First-principles data

Compound; Symmetry; System; Functional; V/N [Å³ per atom]; experiment
VScC2; R-3m; -0.75% biaxial strain in the (0001) plane; PET-MAD-S 1.6 (machine-learned potential); 10; -
Ti3Mo3Co7; R3m; -1.5% biaxial strain in the (11-20) plane; DFT (r2SCAN); 12; -
zirconium(IV) sulfide; Fm-3m; -; DFT-PBEsol; 20; -
ordered Hf0.5Ti0.5O2; P21/m; -; DFT (r2SCAN); 11; -
Ga3InSc2N6; Pm; -1.5% biaxial strain in the (010) plane; PET-OMat-S (machine-learned potential); 11; -
NbWS3Te; Pm; +0.5% biaxial strain in the (001) plane; PBE+D3(BJ); 20; -
ZnPb2SeTe2; I4mm; -; DFT-PBE; 30; -
PtFeAs; P-62m; -2.4% biaxial strain in the (0001) plane; DFT-PBE; 15; -
AlGa3In2P6; P3m1; -; DFT-PBEsol; 22; -
wurtzite beryllium telluride; -; -2.25% biaxial strain in the (0001) plane; PET-OMat-S (machine-learned potential); 22; -
Ag2I3; R-3c; at 8 GPa; DFT-PBE; 27; -
Zr5Te2Se2; C2/m; +2% biaxial strain in the (100) plane; DFT-PBE; 24; -
ZrAl2CaO6; I-42m; at 5 GPa; PET-OMat-S (machine-learned potential); 10; -
ordered Sn0.25Ge0.75Se0.25Te0.75; Cm; +2% biaxial strain in the (001) plane; SevenNet-0 (machine-learned potential); 29; -
ordered AlTe0.5Se0.25S0.25; P3m1; -0.8% biaxial strain in the (0001) plane; PET-OMat-S+D3(BJ) (machine-learned potential); 26; -
Hf4N3; I4/mmm; -0.75% uniaxial strain along [001]; DFT-PBEsol; 13; -
AgCo; P-6m2; -; DFT-PBEsol; 14; -
copper antimony diselenide; P3m1; -; MACE-MPA-0 (machine-learned potential); 27; -
K2NaCl3; I4/mmm; -3% biaxial strain in the (001) plane; vdW-DF-cx; 27; -
La3Ni2B2N3; I4/mmm; +2.4% biaxial strain in the (001) plane; DFT (r2SCAN); 14; unstrained La3Ni2B2N3 (I4/mmm): volume = 14.30 Å³/atom (diffraction)
silicon clathrate VIII; -; -; optB86b-vdW; 22; Si (Fd-3m): volume = 20.02 Å³/atom (diffraction)
MnNbN; I41md; +1% biaxial strain in the (001) plane; PET-OMat-S (machine-learned potential); 13; -
Cu3Au-type SnPt3; -; -; DFT-PBEsol; 16; volume = 16.00 Å³/atom (diffraction)
Zn5CdS6; P3m1; -; DFT-PBE; 21; -